Formula, Space group, Method, Result, lab value
In3 Ir2, P-3m1, PET-OMat-S (machine-learned potential), elastic modulus C44 43.46 GPa; ν_VRH 0.327; polycrystalline longitudinal sound velocity 3.918 km s⁻¹; shear sound speed (polycrystalline) 1.987 km s⁻¹; Debye temperature (elastic) 244.6 K, -
Hf2 Mn1 Rh1, P4/mmm, PET-OMAD-S (machine-learned potential), elastic modulus C44 64.08 GPa; ν_VRH 0.317; polycrystalline longitudinal sound velocity 4.501 km s⁻¹; shear sound speed (polycrystalline) 2.328 km s⁻¹; Debye temperature (elastic) 308.5 K, -
C5 Mo2 Ta2 W1, P3m1, PET-OMat-S (machine-learned potential), elastic modulus C44 163.8 GPa; ν_VRH 0.254; polycrystalline longitudinal sound velocity 6.867 km s⁻¹; shear sound speed (polycrystalline) 3.946 km s⁻¹; Debye temperature (elastic) 588.6 K, -
SrScInSnO6, R3, MACE-MPA-0 (machine-learned potential), elastic modulus C44 49.19 GPa; ν_VRH 0.309; polycrystalline longitudinal sound velocity 6.084 km s⁻¹; shear sound speed (polycrystalline) 3.195 km s⁻¹; Debye temperature (elastic) 444.4 K, -
ordered In0.8Al0.2As0.8Sb0.2, R3m, DFT (PBEsol), elastic modulus C44 23.49 GPa; ν_VRH 0.291; empirically estimated Vickers hardness 4.031 GPa; polycrystalline longitudinal sound velocity 4.130 km s⁻¹; shear sound speed (polycrystalline) 2.241 km s⁻¹; Debye temperature (elastic) 244.1 K, -
As2 O6 Ra1, P-31m, PET-MAD-S 1.6 (machine-learned potential), elastic modulus C44 46.30 GPa; ν_VRH 0.281; polycrystalline longitudinal sound velocity 5.370 km s⁻¹; shear sound speed (polycrystalline) 2.966 km s⁻¹; Debye temperature (elastic) 408.2 K, -
Cu2GaAlTe4, I-4, MACE-MPA-0 (machine-learned potential), elastic modulus C44 30.83 GPa; ν_VRH 0.298; polycrystalline longitudinal sound velocity 3.838 km s⁻¹; shear sound speed (polycrystalline) 2.057 km s⁻¹; Debye temperature (elastic) 224.3 K, -
Ag2BiGaTe4, I-4, hybrid DFT (HSE06), elastic modulus C44 -0.52 GPa, -
Ga1 Hf2 N1, P6_3/mmc, PET-OMAD-S (machine-learned potential), elastic modulus C44 106.2 GPa; ν_VRH 0.259; polycrystalline longitudinal sound velocity 4.707 km s⁻¹; shear sound speed (polycrystalline) 2.683 km s⁻¹; Debye temperature (elastic) 358.7 K, -
Al1 Pd1 Sn1, F-43m, hybrid DFT (HSE06), elastic modulus C44 37.76 GPa; ν_VRH 0.359; polycrystalline longitudinal sound velocity 4.600 km s⁻¹; shear sound speed (polycrystalline) 2.155 km s⁻¹; Debye temperature (elastic) 268.7 K, -
Al4 As2 N1 Sb1, I-4, DFT (PBEsol), elastic modulus C44 55.59 GPa; ν_VRH 0.287; polycrystalline longitudinal sound velocity 5.865 km s⁻¹; shear sound speed (polycrystalline) 3.203 km s⁻¹; Debye temperature (elastic) 391.2 K, -
Nb1 O12 Yb6, R-3, DFT (PBEsol), elastic modulus C44 67.37 GPa; ν_VRH 0.308; polycrystalline longitudinal sound velocity 5.248 km s⁻¹; shear sound speed (polycrystalline) 2.765 km s⁻¹; Debye temperature (elastic) 394.5 K, -
PdSn2, Fm-3m, DFT (LDA), elastic modulus C44 21.37 GPa; ν_VRH 0.393; polycrystalline longitudinal sound velocity 3.876 km s⁻¹; shear sound speed (polycrystalline) 1.628 km s⁻¹; Debye temperature (elastic) 196.5 K, "PdSn2 (tetragonal, I41/acd): Debye temperature 172.2 K (calorimetric, low-temperature heat capacity)"
Mg1 O6 Sn1 Y2, R-3, SevenNet-0 (machine-learned potential), elastic modulus C44 53.46 GPa; ν_VRH 0.260; polycrystalline longitudinal sound velocity 5.747 km s⁻¹; shear sound speed (polycrystalline) 3.273 km s⁻¹; Debye temperature (elastic) 461.8 K, -
hR24-WB3, -, SevenNet-0 (machine-learned potential), elastic modulus C44 112.1 GPa; ν_VRH 0.320; polycrystalline longitudinal sound velocity 6.788 km s⁻¹; shear sound speed (polycrystalline) 3.490 km s⁻¹; Debye temperature (elastic) 552.6 K, -
Hf1 Mg1 Ni2, Fm-3m, DFT (PBEsol), elastic modulus C44 72.64 GPa; ν_VRH 0.316; polycrystalline longitudinal sound velocity 4.841 km s⁻¹; shear sound speed (polycrystalline) 2.510 km s⁻¹; Debye temperature (elastic) 343.3 K, -
Br1 Cl3 Cs1 Mg1 Rb1, I4mm, DFT (PBEsol), elastic modulus C44 4.68 GPa; highest Gamma-point phonon wavenumber of the calculated cell 257.7 cm⁻¹; ΔE_mix vs. I4mm RbCsMgCl4 and I4mm RbCsMgBr4 -8.800 meV per atom; ν_VRH 0.291; polycrystalline longitudinal sound velocity 3.026 km s⁻¹; shear sound speed (polycrystalline) 1.643 km s⁻¹, -
ordered Mg0.375Cd0.625S0.625Te0.375, P3m1, PET-OMat-S (machine-learned potential), elastic modulus C44 11.97 GPa; ν_VRH 0.357; polycrystalline longitudinal sound velocity 3.827 km s⁻¹; shear sound speed (polycrystalline) 1.805 km s⁻¹; Debye temperature (elastic) 197.6 K, -
ordered AlP0.25As0.5Sb0.25, R3m, PET-MAD-S 1.6 (machine-learned potential), elastic modulus C44 33.56 GPa; ν_VRH 0.263; empirically estimated Vickers hardness 5.553 GPa; polycrystalline longitudinal sound velocity 5.656 km s⁻¹; shear sound speed (polycrystalline) 3.208 km s⁻¹; Debye temperature (elastic) 369.0 K, -
NaBaAs, P-6m2, DFT (LDA), elastic modulus C44 8.21 GPa; ν_VRH 0.318; polycrystalline longitudinal sound velocity 3.435 km s⁻¹; shear sound speed (polycrystalline) 1.776 km s⁻¹; Debye temperature (elastic) 192.5 K, -
SnGe4, R3m, GFN1-xTB (tight binding), elastic modulus C44 25.43 GPa; ν_VRH 0.325; empirically estimated Vickers hardness 3.904 GPa; polycrystalline longitudinal sound velocity 4.355 km s⁻¹; shear sound speed (polycrystalline) 2.218 km s⁻¹; Debye temperature (elastic) 250.2 K, -
AgMg2AlS4, I-42m, PET-MAD-S 1.6 (machine-learned potential), elastic modulus C44 29.11 GPa; ν_VRH 0.351; polycrystalline longitudinal sound velocity 5.546 km s⁻¹; shear sound speed (polycrystalline) 2.655 km s⁻¹; Debye temperature (elastic) 317.2 K, -
ordered GaP0.25As0.5Sb0.25, P-4m2, PET-OMat-S (machine-learned potential), elastic modulus C44 46.62 GPa; ν_VRH 0.238; empirically estimated Vickers hardness 5.544 GPa; polycrystalline longitudinal sound velocity 4.658 km s⁻¹; shear sound speed (polycrystalline) 2.731 km s⁻¹; Debye temperature (elastic) 310.3 K, -
HfNb2CN2, I4mm, MACE-MPA-0 (machine-learned potential), elastic modulus C44 92.47 GPa; ν_VRH 0.306; polycrystalline longitudinal sound velocity 6.943 km s⁻¹; shear sound speed (polycrystalline) 3.673 km s⁻¹; Debye temperature (elastic) 543.6 K, -
K2NaSb, F-43m, DFT (PBEsol), elastic modulus C44 11.37 GPa; ν_VRH 0.290; polycrystalline longitudinal sound velocity 3.144 km s⁻¹; shear sound speed (polycrystalline) 1.709 km s⁻¹; Debye temperature (elastic) 177.9 K, -
Al3 Ti2 W1, P-3m1, PET-OMAD-S (machine-learned potential), elastic modulus C44 46.52 GPa; ν_VRH 0.318; polycrystalline longitudinal sound velocity 5.648 km s⁻¹; shear sound speed (polycrystalline) 2.916 km s⁻¹; Debye temperature (elastic) 390.4 K, -
Al2 Ir1 Mo3 Ta2, P4mm, MACE-MPA-0 (machine-learned potential), elastic modulus C44 57.72 GPa; ν_VRH 0.363; polycrystalline longitudinal sound velocity 4.824 km s⁻¹; shear sound speed (polycrystalline) 2.235 km s⁻¹; Debye temperature (elastic) 299.7 K, -
Al2B2P3Sb, R3m, PET-MAD-S 1.6 (machine-learned potential), elastic modulus C44 51.82 GPa; ν_VRH 0.232; empirically estimated Vickers hardness 9.598 GPa; polycrystalline longitudinal sound velocity 7.317 km s⁻¹; shear sound speed (polycrystalline) 4.320 km s⁻¹; Debye temperature (elastic) 546.9 K, -
Cd1 In1 P1 Te1, R3m, PET-OMAD-S (machine-learned potential), elastic modulus C44 17.72 GPa; ν_VRH 0.316; polycrystalline longitudinal sound velocity 3.807 km s⁻¹; shear sound speed (polycrystalline) 1.975 km s⁻¹; Debye temperature (elastic) 213.2 K, -
Al1 Ru1 Ti1, I4mm, SevenNet-l3i5 (machine-learned potential), elastic modulus C44 32.00 GPa; ν_VRH 0.431; polycrystalline longitudinal sound velocity 5.305 km s⁻¹; shear sound speed (polycrystalline) 1.851 km s⁻¹; Debye temperature (elastic) 255.4 K, -
chalcopyrite CuGaS2, -, PET-OMAD-S (machine-learned potential), elastic modulus C44 48.36 GPa; highest Gamma-point phonon wavenumber of the calculated cell 350.6 cm⁻¹; ν_VRH 0.320; polycrystalline longitudinal sound velocity 5.351 km s⁻¹; shear sound speed (polycrystalline) 2.751 km s⁻¹; Debye temperature (elastic) 348.3 K, Debye temperature 356 K (limit T to 0 K)
Sc3AlO6, P-3m1, SevenNet-l3i5 (machine-learned potential), elastic modulus C44 67.32 GPa; ν_VRH 0.391; polycrystalline longitudinal sound velocity 7.598 km s⁻¹; shear sound speed (polycrystalline) 3.220 km s⁻¹; Debye temperature (elastic) 474.1 K, -